Simulation summary

We ran HSE on barium zinc orthosilicate (BaZnSiO4) in #173 and found that its theoretical energy gap is 5.47 eV. We ran HSE on BaPb(SO4)2 in #26 and found that its theoretical energy gap is 6.08 eV. When ZnTa2(P2O7)3 in #14 is calculated with r²SCAN, the theoretical energy gap is 3.87 eV. We ran HSE on Sr3Ga2P4 in Pnnm and found that its theoretical energy gap is 1.19 eV. When PdGeO4 in #12 is calculated with HSE, the theoretical energy gap is 3.11 eV. We ran HSE on Cs4Au2O in #12 and found that its theoretical energy gap is 1.69 eV. When C12H14AgN3O3S in Pc is calculated with HSE, the theoretical energy gap is 2.79 eV. When Ag2Au4Sn in Cmmm is calculated with HSE, the theoretical energy gap is 0.00 eV. When CaPtGa in Pnma is calculated with r²SCAN, the theoretical energy gap is 0.00 eV. When K2ZnGeTe4 in #121 is calculated with HSE, the theoretical energy gap is 1.01 eV. We ran HSE on Li2Ni5O10 in #12 and found that its theoretical energy gap is 2.25 eV. When BaGaF5 in C2/c is calculated with HSE, the theoretical energy gap is 8.32 eV. We ran HSE on FrNiPdF5 in Imma and found that its theoretical energy gap is 3.14 eV. When TaMnIr2 in P4/mmm is calculated with r²SCAN, the theoretical energy gap is 0.00 eV. When MnHf4(PO4)6 in #148 is calculated with HSE, the theoretical energy gap is 6.05 eV. We ran HSE on pyrochlore neodymium ruthenate (remark: 4f levels left out) and found that its theoretical energy gap is 1.56 eV. We ran r²SCAN on La3Ni2 in #167 and found that its theoretical energy gap is 0.00 eV. When Na2LaIrH8 in P-3m1 is calculated with HSE, the theoretical energy gap is 2.89 eV. We ran HSE on SrAg6Ge2 in P4/mmm and found that its theoretical energy gap is 0.00 eV. When K3RhCl6 in #14 is calculated with HSE, the theoretical energy gap is 3.42 eV. We ran HSE on Cs2Ag2TiS4 in #132 and found that its theoretical energy gap is 2.39 eV. Experimentally, Cs2Ag2TiS4 (P42/mcm) has a band gap of 2.44 eV (optical absorption). When CoNi2Pt4Cu in P4mm is calculated with HSE, the theoretical energy gap is 0.00 eV. When Ru2CrGa in Fm-3m is calculated with r²SCAN, the theoretical energy gap is 0.00 eV. When La2Pd4InSn in #164 is calculated with r²SCAN, the theoretical energy gap is 0.00 eV. When K3Hg2CdF9 in #164 is calculated with HSE, the theoretical energy gap is 3.08 eV. We ran HSE on C9H13ClN2O6 in #4 and found that its theoretical energy gap is 3.69 eV. When ordered Ag2Te0.5S0.5 in #15 is calculated with r²SCAN, the theoretical energy gap is 0.00 eV. We ran r²SCAN on La3Ni7Au2 in R-3m and found that its theoretical energy gap is 0.00 eV. When Ca3ZnSi2 in #62 is calculated with HSE, the theoretical energy gap is 0.00 eV. When PbAmF7 in #4 is calculated with HSE, the theoretical energy gap is 1.96 eV. We ran HSE on PbZr3O7 in #11 and found that its theoretical energy gap is 4.25 eV. We ran HSE on CuInZrSe2S in #63 and found that its theoretical energy gap is 0.79 eV.